{"formula": "SnGe3SeTe3", "sg": "Pm", "xc": "rVV10", "heat of formation [eV atom⁻¹]": -0.15}
{"formula": "TiAu5", "sg": "Cmmm, orthorhombic", "xc": "PBEsol", "frequency of the lowest Γ-point optical mode (negative values denote imaginary frequencies) [cm-1]": 58.79}
{"formula": "Sc2ZrPdPt2", "sg": "C2/c, monoclinic", "case": "-1% biaxial strain in the (001) plane", "xc": "r2SCAN", "lattice parameter along the a axis [Å]": 5.479, "b lattice parameter [Å]": 14.96, "c lattice constant [Å]": 5.584, "D_calc [g/cm³]": 10.12, "average nearest-neighbor distance ⟨dNN⟩ [Å]": 2.717, "d_min(Zr–first shell) [Å]": 2.724}
{"formula": "Sc2HfWO", "sg": "P4/mmm", "xc": "r2SCAN", "volume [Å^3/atom]": 16.6}
{"formula": "Hf2Ta3Pt", "sg": "R-3m", "xc": "MS-B86bl", "calculated energy gap [eV]": 0.00}
{"formula": "SrMg2Si2", "sg": "I4/mmm, tetragonal", "xc": "LDA", "density of states within about 0.2 eV of the Fermi energy [states/eV per atom]": 0.330}
{"formula": "Tl3FBr2", "sg": "Immm, orthorhombic", "xc": "r2SCAN", "electron effective mass [mₑ]": 0.33}
{"formula": "AlB2-type CrB2", "sg": "P6/mmm, hexagonal", "case": "+2.25% biaxial strain in the (11-20) plane", "xc": "MACE-MPA-0 (machine-learned potential)", "strain-induced change in total energy [meV/atom]": 12.23, "mean in-plane stress (negative in compression) [GPa]": 10.92}
{"formula": "CsRbCaBrI3", "sg": "Imm2, orthorhombic", "xc": "PET-MAD-S 1.6 (machine-learned potential)", "volume [Å^3/atom]": 47.1}
{"formula": "CdPbO3", "sg": "R-3, rhombohedral", "xc": "HSE06", "calculated direct gap Eg,dir [eV]": 1.262, "hole effective mass (harmonic mean over directions) [mₑ]": 1.287}
{"formula": "CaHe2TiF6", "sg": "Fm-3m, cubic", "xc": "MS2", "remark": "doubtful: it includes the strain energy of another functional's geometry", "heat of formation [eV atom⁻¹]": -2.85}
{"formula": "CaGeO3", "sg": "Pm-3m, cubic", "case": "on the lattice of CaSiO3", "xc": "PBEsol", "calculated direct gap Eg,dir [eV]": 3.906}
{"formula": "Ga4AsBi3", "sg": "I-42m, tetragonal", "xc": "SevenNet-0 (machine-learned potential)", "frequency of the lowest Γ-point optical mode (negative values denote imaginary frequencies) [cm-1]": 48.38}
{"formula": "WAlO4", "sg": "Cmmm", "experiment": "WAlO4 (C2/m): volume 9.78 Å³/atom (diffraction)", "xc": "vdW-DF2", "volume [Å^3/atom]": 10.7}
{"formula": "CaBi2ZrO6", "sg": "R3, rhombohedral", "xc": "r2SCAN", "lattice parameter along the a axis [Å]": 5.932, "c lattice constant [Å]": 14.88, "D_calc [g/cm³]": 7.088, "average nearest-neighbor distance ⟨dNN⟩ [Å]": 2.162, "d_min(Zr–first shell) [Å]": 2.047, "longest Zr–neighbour distance in the first coordination sphere [Å]": 2.208}
{"formula": "Rb3Ag3Sb2", "sg": "R-3m, rhombohedral", "xc": "PET-OMat-S (machine-learned potential)", "remark": "without LO-TO splitting", "highest phonon wavenumber at q = 0 (without LO–TO splitting) [cm-1]": 186}
{"formula": "tetragonal SrTiO3", "sg": "I4/mcm, tetragonal", "case": "+1% uniaxial strain along [100]", "xc": "PBEsol", "strain-induced change in total energy [meV/atom]": 0.950, "uniaxial normal stress (compression negative) [GPa]": 2.655}
{"formula": "B2PAs", "sg": "Pmc21, orthorhombic", "case": "+1.2% biaxial strain in the (001) plane", "xc": "HSE06", "remark": "without LO-TO splitting", "highest phonon wavenumber at q = 0 (without LO–TO splitting) [cm-1]": 782}
{"formula": "InGa2AlAs4", "sg": "Pmm2, orthorhombic", "xc": "PBEsol+D3(BJ)", "remark": "doubtful: it includes the strain energy of another functional's geometry", "heat of formation [eV atom⁻¹]": -0.27}
{"formula": "InGaN2", "sg": "Pmc21, orthorhombic", "xc": "r²SCAN+D3(BJ)", "remark": "doubtful: it includes the strain energy of another functional's geometry", "heat of formation [eV atom⁻¹]": -0.39}
{"formula": "Au2ZnGeSe4", "sg": "I-42m, tetragonal", "xc": "HSE06", "heat of formation [eV atom⁻¹]": -0.26}
{"formula": "Rb2MgHgF6", "sg": "Fm-3m", "xc": "PBEsol", "volume [Å^3/atom]": 15.7}
{"formula": "Sc2NbZn", "sg": "P4/mmm, tetragonal", "xc": "PBEsol+DMFT", "calculated energy gap [eV]": 0.00}
{"formula": "AuRhO2", "sg": "R-3m, rhombohedral", "xc": "r2SCAN", "remark": "doubtful: two programs disagree under PBEsol; without LO-TO splitting", "highest phonon wavenumber at q = 0 (without LO–TO splitting) [cm-1]": 646}